With HSE06, we obtain for RbKZnSn intermetallic (P2_1/m) a calculated min. direct gap of 0.922 eV.
With r2SCAN50, we obtain for InGa5PSb5 (Pmm2) (remark: doubtful) a calculated min. direct gap of 2.534 eV.
Calculations on Sb2Se2Te (R3m) with rVV10 yield a calculated min. direct gap of 0.283 eV.
Calculations on MgPb2S2Se (Immm) with HSE06 yield a calculated min. direct gap of 1.860 eV.
With HSE06, we obtain for Ge2S2SeSn2Te (Pm) a calculated min. direct gap of 1.466 eV.
With HSE06, we obtain for wurtsalt ZnZrN2 (P3m1) (+3% biaxial strain in the (0001) plane, other dimensions held) a calculated min. direct gap of 3.514 eV.
Calculations on CaNNbO2 (P4mm) with PBEsol yield a calculated min. direct gap of 1.881 eV.
With HSE06, we obtain for Na2SrPbCl6 (sodium strontium lead chloride) (R3) (with the lattice vectors of Na2SrPbBr6) a calculated min. direct gap of 5.434 eV.
With HISS, we obtain for RbBeCl3 (rubidium beryllium chloride) (Cmc2_1) (uniaxially strained by +2.4% along [001]) a calculated min. direct gap of 7.454 eV.
Calculations on Ga3GeCN3 (Pm) (at 3 GPa) with HSE12 yield a calculated min. direct gap of 3.761 eV.
With LDA, we obtain for Sc2InGaN4 (scandium indium gallium nitride) (P2/m) (ε_biax = +0.8% in the (001) plane) a calculated min. direct gap of 1.737 eV.
With r2SCAN, we obtain for Pb5S3Se2 (R-3m) (uniaxial ε_[0001] = -4.5%, ε_⊥ = 0) a calculated min. direct gap of 0.456 eV.
When Cd0.5Zn0.5S0.5Se0.5 (wurtzite, P63mc) is measured, the band gap is 2.45 eV (film, 300 K, optical transmission). Calculations on CdSSeZn (R3m) (uniaxially strained by -3% along [0001]) with HSE06 yield a calculated min. direct gap of 1.782 eV.
With evGW0@r2SCAN, we obtain for Cu2GeMgS2Te2 (Fmm2) a calculated min. direct gap of 0.935 eV.
Calculations on BiCa2OSbSr2 (I4mm) (uniaxially strained by -1% along [001]) with HSE06 yield a calculated min. direct gap of 1.531 eV.
Calculations on GaAlBP3 (P3m1) (-0.75% biaxial strain in the (0001) plane) with GW (G₀W₀@HSE06) yield a calculated min. direct gap of 2.316 eV.
With r2SCAN-L, we obtain for S2TeZn3 (I-4m2) (uniaxial ε_[001] = -1.5%, ε_⊥ = 0) a calculated min. direct gap of 1.559 eV.
With B1WC, we obtain for Li2CdI4 (lithium cadmium iodide) (P-42m) (ε_biax = +2.4% in the (001) plane) a calculated min. direct gap of 3.588 eV.
Calculations on YIn2GaN4 (P-42m) with HSE06 yield a calculated min. direct gap of 2.025 eV and a harmonic mean of the directional hole effective masses of 1.089 m0.
With ωB97X, we obtain for Bi2GeSeTe3 (R3m) (remark: doubtful) a calculated min. direct gap of 4.166 eV.
With HSE06, we obtain for Br3CdCl3RbSb (P1) a calculated min. direct gap of 4.002 eV.
Calculations on BaMg3SnN4 (barium magnesium tin nitride) (Cm) with DD-r2SCANH yield a calculated min. direct gap of 2.812 eV.
Calculations on vacancy-ordered double perovskite Rb2SnBr6 (Fm-3m) with HSE06 yield a calculated min. direct gap of 2.574 eV.
With HSE06, we obtain for Pb5STe4 (R3m) a calculated min. direct gap of 1.506 eV.
With GW (G₀W₀@PBE), we obtain for NaCdCl3 (sodium cadmium chloride) (Pm-3m) a calculated min. direct gap of 4.897 eV.
Calculations on CsNaZn2P2 (P-3m1) with evGW@r2SCAN yield a calculated min. direct gap of 1.920 eV.
With PBEsol, we obtain for ZrPtGe (zirconium platinum germanide) (F-43m) (at a pressure of 6 GPa) a calculated min. direct gap of 1.906 eV.
With r2SCAN+D3(BJ), we obtain for Ga2In2S3Se (P3m1) (at a pressure of 1.5 GPa) a calculated min. direct gap of 1.387 eV.
Experiment gives MgSiO3 (enstatite, Pbca) a band gap of 8.8 eV (300 K, normal-incidence specular reflectance). With HSE06, we obtain for akimotoite (magnesium metasilicate) (R-3) a calculated min. direct gap of 8.300 eV.
With rVV10, we obtain for Ge2STe (R3m) (at 2 GPa) a calculated min. direct gap of 0.666 eV.
Measurements on unstrained ZnSe (F-43m) find a band gap of 2.7 eV (bulk). Calculations on ZnSe (P3m1) (on the lattice of ZnS) with PBEsol0 yield a calculated min. direct gap of 3.675 eV.
Calculations on B2PAs (P-4m2) (at 16 GPa) with HSE06 yield a calculated min. direct gap of 1.900 eV.